compound; symmetry; case; theory; result; measured
Sn2Ti2ZrS10; P3m1, no. 156; -; r2SCAN+D3(BJ); "cell length a 3.571 Å; lattice parameter c 29.10 Å"; -
W5Ir4Ni; P4/mmm; -; r2SCAN; "cell length a 2.745 Å; lattice parameter c 19.30 Å; mass per unit volume 19.95 g/cc; nearest-neighbor distance averaged over all atoms 2.716 Å; minimum interatomic distance 2.650 Å"; -
Au3Rh2Y3; P-62m, no. 189; -; r2SCAN; "cell length a 7.200 Å; lattice parameter c 3.682 Å; mass per unit volume 10.68 g/cc; nearest-neighbor distance averaged over all atoms 2.848 Å; minimum interatomic distance 2.839 Å"; -
Hg3Tl2Se4; C2/c, no. 15; P_Se defect (site 1 of 2), 1 out of 16; r2SCAN; "cell length a 12.22 Å; cell length b 6.994 Å; lattice parameter c 13.46 Å; ⟨d_NN⟩ (dopant site, 2-fold coordination) 2.444 Å; lattice volume change on a per-atom basis -1.626 %"; -
Y2CF2; -; (11-20) surface slab, roughly 7 angstroms thick, using the ordered phase's crystallographic axes; PBEsol; "cell length a 6.281 Å; cell length b 6.328 Å; nearest-neighbor distance averaged over all atoms 2.254 Å; thickness d from the bottommost to the topmost atom 5.529 Å"; -
Mg3HfTi2N6; C2/m; -; HSE06; "cell length a 5.305 Å; cell length b 9.194 Å; lattice parameter c 5.322 Å; mass per unit volume 5.847 g/cc; nearest-neighbor distance averaged over all atoms 2.117 Å; lattice parameter β (conventional cell) 109.3 °"; -
disilicon carbide; Cm, no. 8; N_C defect (site 3 of 4), doped with 25% nitrogen; r2SCAN; "cell length a 14.41 Å; cell length b 3.415 Å; lattice parameter c 7.123 Å; average distance from the dopant site to its nearest neighbor 1.561 Å; lattice volume change on a per-atom basis -0.690 %"; -
Cu2CeLiP2; P-3m1, no. 164; -; PBEsol; "cell length a 3.953 Å; lattice parameter c 6.637 Å; mass per unit volume 6.214 g/cc; nearest-neighbor distance averaged over all atoms 2.455 Å; minimum interatomic distance 2.325 Å"; -
Nb5Ta8; P-1, no. 2; -; r2SCAN; "cell length a 5.473 Å; cell length b 5.478 Å; lattice parameter c 8.109 Å"; -
Ru7Hf4Ge6; Im-3m, no. 229; Y_Hf defect, 1 out of 8; r2SCAN; "cell length a 8.131 Å; ⟨d_NN⟩ (dopant site, 12-fold coordination) 2.937 Å; lattice volume change on a per-atom basis 0.977 %"; -
LaVO4; P21/c; As substituting for V, 1 in 4; HSE06; "cell length a 6.728 Å; cell length b 7.272 Å; lattice parameter c 8.402 Å; ⟨d_NN⟩ (dopant site, 4-fold coordination) 1.683 Å; lattice volume change on a per-atom basis 0.014 %"; -
InScO3; R3, no. 146; -; HSE06; "cell length a 5.444 Å; lattice parameter c 15.06 Å"; -
InPtF6; C2/m, no. 12; -; r2SCAN+D3(BJ); "cell length a 5.318 Å; cell length b 8.252 Å; lattice parameter c 5.298 Å; mass per unit volume 6.258 g/cc; nearest-neighbor distance averaged over all atoms 1.998 Å; lattice parameter β (conventional cell) 104.6 °"; -
Ni2Pt3Y; P6/mmm, no. 191; -; r2SCAN; "cell length a 5.265 Å; lattice parameter c 4.047 Å"; -
ordered Sn0.6Si0.4; Imma, no. 74; -; r2SCAN; "cell length a 4.274 Å; cell length b 4.332 Å; lattice parameter c 30.84 Å; mass per unit volume 4.796 g/cc; nearest-neighbor distance averaged over all atoms 2.590 Å; mean interatomic distance between silicon and its 4 nearest neighbouring atoms 2.546 Å"; -
Hf5Si3; P63/mcm; Mg substituting for Hf (15-fold site), 1 in 20; r2SCAN; "cell length a 7.850 Å; lattice parameter c 5.510 Å; ⟨d_NN⟩ (dopant site, 15-fold coordination) 3.203 Å; lattice volume change on a per-atom basis 0.166 %"; -
Y2SnN; P63/mmc; -; r2SCAN; "cell length a 3.548 Å; lattice parameter c 15.26 Å"; -
In4Se3S; P2/m; -; HSE06+D3; "cell length a 6.905 Å; cell length b 3.989 Å; lattice parameter c 17.12 Å; mass per unit volume 5.129 g/cc; nearest-neighbor distance averaged over all atoms 2.594 Å; lattice parameter β (conventional cell) 90.27 °"; -
SnZnCSe; I212121, no. 24; As_Se defect, doped with 12.5% arsenic; r2SCAN; "cell length a 5.201 Å; cell length b 5.265 Å; lattice parameter c 11.32 Å; ⟨d_NN⟩ (dopant site, 4-fold coordination) 2.552 Å; lattice volume change on a per-atom basis -0.271 %"; -
Ba2GeSe4; P21/m, no. 11; S_Se defect (site 2 of 3), 1 out of 16; r2SCAN; "cell length a 7.099 Å; cell length b 7.136 Å; lattice parameter c 9.168 Å; average distance from the dopant site to its nearest neighbor 2.216 Å; lattice volume change on a per-atom basis -0.476 %"; -
In2SSe2; I41md, no. 109; Ti_In defect, 1 out of 12; r2SCAN; "cell length a 7.479 Å; lattice parameter c 12.07 Å; ⟨d_NN⟩ (dopant site, 4-fold coordination) 2.465 Å; lattice volume change on a per-atom basis -0.772 %"; -
Cr3Ti3HfN7; R3m, no. 160; Pb_Ti defect (site 1 of 3), doped with 11.1% lead; PBEsol; "cell length a 3.034 Å; lattice parameter c 50.53 Å; ⟨d_NN⟩ (dopant site, 6-fold coordination) 2.359 Å; lattice volume change on a per-atom basis 3.776 %"; -
HfAgGe2; P4/nmm; -; r2SCAN; "cell length a 3.842 Å; lattice parameter c 9.616 Å; mass per unit volume 10.10 g/cc; nearest-neighbor distance averaged over all atoms 2.748 Å; minimum interatomic distance 2.716 Å"; -
Cu3Sr; C2/m, no. 12; -; r2SCAN; "cell length a 9.248 Å; cell length b 5.337 Å; lattice parameter c 8.996 Å"; -
Sr3Ga3Ge2TaO14; P321, no. 150; Pb_Ga defect, 1 out of 6; r2SCAN; "cell length a 8.469 Å; lattice parameter c 5.216 Å; ⟨d_NN⟩ (dopant site, 4-fold coordination) 2.183 Å; lattice volume change on a per-atom basis 3.534 %"; -
MoYB4; Pbam, no. 55; -; r2SCAN; "cell length a 6.027 Å; cell length b 11.64 Å; lattice parameter c 3.622 Å"; a = 6.016, b = 11.65, c = 3.598 Å (diffraction, on the paper's own axes)
Zr3AlN; Cmcm; -; r2SCAN; "cell length a 3.373 Å; cell length b 11.55 Å; lattice parameter c 8.986 Å; mass per unit volume 5.973 g/cc; nearest-neighbor distance averaged over all atoms 2.396 Å; mean interatomic distance between aluminum and its 8 nearest neighbouring atoms 2.915 Å"; a = 3.369, b = 11.498, c = 8.982 Å (single crystal, single-crystal X-ray diffraction, on the paper's own axes)
GaRu2La5; Fmmm, no. 69; Y_La defect (site 1 of 3), 1 out of 20; PBEsol; "cell length a 11.02 Å; cell length b 11.03 Å; lattice parameter c 13.72 Å; ⟨d_NN⟩ (dopant site, 4-fold coordination) 3.025 Å; lattice volume change on a per-atom basis -0.304 %"; -
zinc hexafluorotitanate; P-31c, no. 163; -; r2SCAN; "cell length a 4.964 Å; lattice parameter c 9.212 Å"; -
NaHS; R3m; -; r2SCAN; "cell length a 4.433 Å; lattice parameter c 8.962 Å"; -
IrAsTe; P213, no. 198; Sb_As defect, 1 out of 8; r2SCAN; "cell length a 6.237 Å; ⟨d_NN⟩ (dopant site, 4-fold coordination) 2.633 Å; lattice volume change on a per-atom basis 1.613 %"; -
antifluorite magnesium germanide; -; -; r2SCAN; "cell length a 6.355 Å; mass per unit volume 3.138 g/cc; nearest-neighbor distance averaged over all atoms 2.752 Å; mean interatomic distance between germanium and its 8 nearest neighbouring atoms 2.752 Å"; a = 6.356 Å (CaF2 type, X-ray powder diffraction), density 3.08 g/cm³ (antifluorite)